{"formula": "Li4H2B4O9", "sg": "C2", "xc": "DD-r2SCANH", "calculated band gap E_g [eV]": 11.02}
{"formula": "elpasolite Rb2NaAlF6", "sg": "Fm-3m", "xc": "GW (G0W0@r2SCAN)", "calculated band gap E_g [eV]": 12.18}
{"formula": "K3P (potassium phosphide)", "sg": "P63/mmc", "xc": "HSE06", "calculated band gap E_g [eV]": 0.83}
{"formula": "KInSe2", "sg": "I-42d", "expt.": "KInSe2 (C2/c): optical gap = 2.71 eV (at an unstated temperature, from a Tauc plot of absorption, on a film)", "xc": "HSEsol", "calculated band gap E_g [eV]": 2.26}
{"formula": "LiGeBO3", "sg": "P21", "xc": "HSE06", "calculated band gap E_g [eV]": 5.11}
{"formula": "defect chalcopyrite ZnGa2Se4", "sg": "I-4", "expt.": "band gap = 2.2 eV (defect chalcopyrite, 298 K, approximate)", "xc": "PBE", "calculated band gap E_g [eV]": 1.40}
{"formula": "NaVO3 (sodium metavanadate)", "sg": "C2/c", "case": "NSP calculation", "xc": "r2SCAN", "calculated band gap E_g [eV]": 2.66}
{"formula": "CsCrBr3", "sg": "P63/mmc", "xc": "r2SCAN+rVV10", "calculated band gap E_g [eV]": 0.00}
{"formula": "Lu8B18O27Cl24", "sg": "P31m", "xc": "r2SCAN+rVV10", "calculated band gap E_g [eV]": 4.53}
{"formula": "LiBeF3 (lithium trifluoroberyllate)", "sg": "Pnma", "xc": "r2SCAN0", "calculated band gap E_g [eV]": 13.55}
{"formula": "K4Ca2Sb2Te", "sg": "I4/mmm", "xc": "r2SCAN+rVV10", "calculated band gap E_g [eV]": 1.89}
{"formula": "Rb2NaOsO6", "sg": "Fmm2", "xc": "r2SCANh", "calculated band gap E_g [eV]": 2.37}
{"formula": "CsRbBr2", "sg": "Fm-3m", "xc": "an optimally tuned hybrid with spin-orbit coupling", "calculated band gap E_g [eV]": 7.36}
{"formula": "12R-lead(II) iodide", "expt.": "PbI2 (P-3m1): band gap = 2.3 eV", "xc": "HSE06", "calculated band gap E_g [eV]": 2.94}
{"formula": "CsLiMg2Bi2", "sg": "C2/m", "xc": "HSEsol", "calculated band gap E_g [eV]": 1.30}
{"formula": "VTc2Si", "sg": "Fm-3m", "xc": "r2SCAN", "calculated band gap E_g [eV]": 0.00}
{"formula": "CdB6O10", "sg": "C2", "xc": "HSE06", "calculated band gap E_g [eV]": 5.66}
{"formula": "RbCo2TeO6", "sg": "C2", "xc": "HSE06", "calculated band gap E_g [eV]": 3.70}
{"formula": "anticotunnite sodium sulphide", "xc": "HSE06", "calculated band gap E_g [eV]": 3.23}
{"formula": "HgMnF6", "sg": "R-3", "xc": "r2SCAN+rVV10", "calculated band gap E_g [eV]": 2.83}
{"formula": "Ca2SiP4", "sg": "I-42d", "xc": "GW (G0W0@r2SCAN)", "calculated band gap E_g [eV]": 1.55}
{"formula": "MgHfP2", "sg": "R-3m", "xc": "HSE06", "calculated band gap E_g [eV]": 0.00}
{"formula": "Au3IrI6", "sg": "R-3", "xc": "HSE06", "calculated band gap E_g [eV]": 2.26}
{"formula": "BaZnO2 (barium zincate)", "sg": "Pnma", "xc": "r2SCANh", "calculated band gap E_g [eV]": 3.56}
{"formula": "AcFeO2", "sg": "R-3m", "xc": "r2SCAN+U", "calculated band gap E_g [eV]": 0.51}
{"formula": "CuTeI", "sg": "P4122", "expt.": "CuTeI (I41/amd): optical gap = 1.4 eV (single crystal, 298 K, spectral reflectance)", "xc": "HSE06", "calculated band gap E_g [eV]": 1.61}
{"formula": "Hg4AsSeBr", "sg": "R3m", "xc": "HSE06", "calculated band gap E_g [eV]": 1.70}
{"formula": "Ba2OICl", "sg": "C2/m", "xc": "HSE06", "calculated band gap E_g [eV]": 4.47}
{"formula": "Sr2Sn", "sg": "Pnma", "case": "start: r²SCAN", "xc": "GW (G0W0@r2SCAN)", "calculated band gap E_g [eV]": 0.75}
{"formula": "calcite-type sodium nitrate", "xc": "HSE06", "calculated band gap E_g [eV]": 5.17}
{"formula": "alpha-lead(II) fluoride", "expt.": "PbF2 (phase not stated): band gap = 5.8 eV (300 K)", "xc": "HSE06", "calculated band gap E_g [eV]": 5.30}
{"formula": "YH2BO4", "sg": "Fdd2", "xc": "HSE06", "calculated band gap E_g [eV]": 6.79}